At the MACE-MPA-0 (machine-learned potential) level, ScCo2CSi (Fmm2) shows a mean atomic volume of 11.3 Å^3/atom. According to DFT-PBEsol, NbMo₂CN₂ (Amm2, orthorhombic) has a polycrystalline P-wave velocity of 8.850 km/s, a shear sound speed (polycrystalline) of 5.250 km/s and a Debye characteristic temperature from elastic data of 797.8 K. At the r2SCAN+D3(BJ)-ATM level, intermetallic Sc₄AgAl₃ (I4/mmm, tetragonal) shows a mean atomic volume of 19.4 Å^3/atom. At the hybrid DFT (HSE06) level, Ba₃CoO₆ (barium cobalt oxide) (C2/m, monoclinic) (at the lattice parameters of Ba₃IrO₆) shows a maximum local spin moment of 1.770 μB. According to hybrid DFT (HSE06), TiMnTe₄ (titanium manganese telluride) (P3̄m1, trigonal) (shear strain of +2.25% between the [112̄0] and [0001] directions) has a computed E_g of 0.00 eV. According to DFT (r2SCAN), beta-mercuric sulfide (ε_[001] = +1%, uniaxial) has a mean atomic volume of 26.1 Å^3/atom. When unstrained HgS (F-43m) is measured, the volume is 25.05 Å³/atom (diffraction). At the r2SCAN+SOC level, hafnium monosilicide (P6₃/mmc, hexagonal) shows a mean density of states in a window of roughly ±0.2 eV centred on E_F of 0.150 states/eV per atom and a relative energy E_rel (reference: Cmcm structure) of 649.1 meV per atom. At the DFT-PBEsol level, Zr₂NS (P6₃/mmc, hexagonal) shows an elastic constant C33 of 320.8 GPa, an elastic constant C44 of 143.2 GPa, a Poisson's ratio (Hill) of 0.256, a polycrystalline P-wave velocity of 7.151 km/s, a shear sound speed (polycrystalline) of 4.097 km/s and a Debye characteristic temperature from elastic data of 555.2 K. At the DFT-PBEsol level, intermetallic PtIrCu₂ (Fm3̄m, cubic) shows a softest optical mode frequency at q = 0 (negative if unstable) of 117.2 cm⁻¹. According to DFT-PBEsol, LiBa₂CuO₄ (lithium barium copper oxide) (P4/mmm, tetragonal) has a mean atomic volume of 14.8 Å^3/atom. At the DFT-PBEsol level, Mg₂Ru₂O₈ClF (Cm, monoclinic) shows a magnetization M of 0.14 Bohr magnetons per atom. At the hybrid DFT (HSE06) level, Rb₂TeS₂ (Cmc2₁, orthorhombic) ((001)-plane biaxial strain: +3%) shows a computed minimum vertical band gap of 1.966 eV. At the hybrid DFT (HSE06) level, lithium hydrogen sulfide (Ama2, orthorhombic) shows a softest optical mode frequency at q = 0 (negative if unstable) of 133.8 cm⁻¹. At the DFT (LDA) level, Al₂SiTe (I4̄2d, tetragonal) shows an elastic constant C13 of 45.05 GPa, an elastic constant C33 of 90.24 GPa, an elastic constant C44 of 38.17 GPa, a Poisson's ratio (Hill) of 0.282, a polycrystalline P-wave velocity of 5.416 km/s and a shear sound speed (polycrystalline) of 2.983 km/s. At the DFT (LDA) level, TiVC (I41md) shows a mean density of states in a window of roughly ±0.4 eV centred on E_F of 0.730 states/eV per atom. According to hybrid DFT (HSE06), magnesium cyanamide (R3̄m, rhombohedral) (ε_[0001] = +1%, uniaxial) has a computed E_g of 4.95 eV.